Calculated properties

Q: What does RPBE give for Ca2Pb3Sn2Sb (No. 115)?
A: The near-Fermi-level density of states (DOS, window half-width ≈ 0.4 eV) is 0.489 states/eV per atom.

Q: What does PBE+D3(BJ) give for a sheet of Ga3SeS2 (C2/m) (2 layers)?
A: The cleavage energy Ecl is 0.31 J/m^2.

Q: What does r²SCAN give for a Sb_Mg center in MgHg2STe2 (No. 156) (1-in-4 replacement)?
A: The calculated HOMO-LUMO energy gap ΔEHL is 0.000 eV.

Task: estimate the WC result for Ba2CoMnO5 (No. 123).
Answer: average volume per atom 13.3 Å3/atom

In experiments on ZnSe (F-43m), the volume is 22.76 Å³/atom (diffraction).
Task: estimate the PET-OMAD-S (machine-learned potential) result for zinc-blende ZnSe (F-43m).
Answer: average volume per atom 22.4 Å3/atom

Q: What does GFN1-xTB (tight binding) give for In2AsP (Cm)?
A: The E_mix (ref. InP and InAs, both P63mc) is -23.74 meV/atom.

Q: What does rev-vdW-DF2 give for a Sn_i^0 center in SnMoS4 (No. 187) (24-atom supercell, referenced to the pure elements)?
A: The formation enthalpy is 0.61 eV.

Task: estimate the GGA-PBEsol result for a (010)-oriented film of MgAl5 (t_film ≈ 7 Å, surface ∥ parent {110}_cubic, outermost Al → In).
Answer: electron work function 3.85 eV

Q: What does HSE give for the Na2Mg2SbAs (110) surface (No. 51) (film 6.7 angstroms in thickness)?
A: The calculated band gap Eg is 1.18 eV.

Q: What does optB86b-vdW give for titanium monoselenide (TiSe) (No. 62)?
A: The near-Fermi-level density of states (DOS, window half-width ≈ 0.2 eV) is 0.585 states/eV per atom.

Q: What does GGA-PBEsol give for PtNiGeSi (No. 99) (remark: doubtful)?
A: The near-Fermi-level density of states (DOS, window half-width ≈ 0.2 eV) is 0.228 states/eV per atom.

Q: What does GGA-PBE give for Fe7Co (No. 229)?
A: The net spin moment is 2.30 Bohr magnetons per atom.

Task: estimate the PET-OMat-S (machine-learned potential) result for the (100) surface of GaSb (I-4m2) (11.1 Å film).
Answer: γ_surf 0.21 J/m^2

Task: estimate the HSE06@PBE result for the ordered Ge0.5Si0.5O2 (110) surface (No. 109) (film 4.3 angstroms in thickness).
Answer: EA 5.05 eV

Q: What does PBE+D3(BJ) give for the (11-20) surface of Hg2SSe (P3m1) (4.3 Å film)?
A: The ionization potential (IP) is 5.46 eV.

Q: What does GGA-PBE give for TiCo2InN (No. 123)?
A: The calculated band gap Eg is 0.00 eV.

Task: estimate the PBE+D3(BJ) result for an ultrathin sheet of BiSbTe3 (No. 160) (1-layer slab).
Answer: cleavage energy Ecl 0.48 J/m^2

As measured, VCo2Sn (Fm-3m) has a = 5.98 Å (L2_1).
Q: What does GGA-PBE give for VCo2Sn (No. 225)?
A: The unit-cell parameter a is 6.018 angstrom, the crystal density is 8.761 g cm⁻³, the average nearest-neighbor distance is 2.606 angstrom and the minimum interatomic distance is 2.606 angstrom.

Task: estimate the AM05 result for an Ag_Au^0 center in AuAg3 (No. 65) (32-site supercell, μ_Au at the Au-rich limit) (remark: doubtful: it includes the strain energy of another functional's geometry).
Answer: formation enthalpy 0.12 eV

Task: estimate the GGA-PBEsol result for ordered NiGe0.5Si0.5 (No. 4).
Answer: formation energy per atom -0.34 eV per atom

Task: estimate the rev-vdW-DF2 result for Te substituting for Se in glaserite-type K3NaSe2O8 (P-3m1) (1 in 6) (remark: doubtful: it includes the strain energy of another functional's geometry).
Answer: ΔE_sub 1.02 eV

Q: What does DFT-LDA give for the CaAl2Si2 (11-20) surface (No. 164) (film 6.2 angstroms in thickness) (remark: doubtful: it includes the strain energy of another functional's geometry)?
A: The γ_surf is 1.19 J/m^2.

Task: estimate the WC result for a Cl_O center in ordered Mg0.5Zn0.5O (No. 166) (1-in-14 replacement) (remark: doubtful: it includes the strain energy of another functional's geometry).
Answer: ΔE_sub 5.06 eV

Task: estimate the r²SCAN result for a Ge_P center in BaAl2P2 (No. 194) (doped with 25% germanium).
Answer: near-Fermi-level density of states (DOS, window half-width ≈ 0.4 eV) 0.254 states/eV per atom

As measured, unstrained SiC (4H, P63mc) has a band gap of 3.26 eV (below 5 K).
Q: What does r²SCAN give for 4H-silicon carbide (at a (0001) biaxial strain of +1.2%)?
A: The calculated largest spacing between adjacent energy levels near the Fermi level is 2.601 eV and the calculated HOMO-LUMO energy gap ΔEHL is 2.601 eV.

Task: estimate the PET-MAD-S 1.6 (machine-learned potential) result for Nb2W2Mo (No. 12).
Answer: min. optical phonon freq. at Γ (imag. as negative) 106.1 cm^-1

Q: What does GGA-PBEsol give for Ru4Rh2CoNiAl8 (No. 65)?
A: The near-Fermi-level density of states (DOS, window half-width ≈ 0.4 eV) is 0.436 states/eV per atom and the E_mix (ref. Ru2RhNiAl4 and Ru2RhCoAl4, both Cmmm) is 0.471 meV/atom.

Q: What does SevenNet-l3i5 (machine-learned potential) give for the (11-20) surface of Mg2Zn2S3Se (P3m1) (3.9 Å film)?
A: The γ_surf is 0.38 J/m^2.

Task: estimate the SevenNet-l3i5 (machine-learned potential) result for a Fe_Mo center (site 2 of 2) in TiMo2NbS8 (No. 156) (1-in-6 replacement) (remark: doubtful: it includes the strain energy of another functional's geometry).
Answer: ΔE_sub 1.67 eV

Q: What does DFT-LDA give for IrNi2Au (No. 47)?
A: The near-Fermi-level density of states (DOS, window half-width ≈ 0.2 eV) is 1.628 states/eV per atom, the average electron speed at the Fermi level is 1.883 10⁵ m/s and the largest on-site spin moment is 0.000 Bohr magnetons.

As measured, MgV2O6 (C2/m) has a formation enthalpy of -526.19 kcal/mol (298 K).
Q: What does DFT-LDA give for MgV2O6 (C2/m)?
A: The formation energy per atom is -2.75 eV per atom.

Q: What does GGA-PBE give for SrYTiB2O7 (No. 146)?
A: The largest on-site spin moment is 0.971 Bohr magnetons.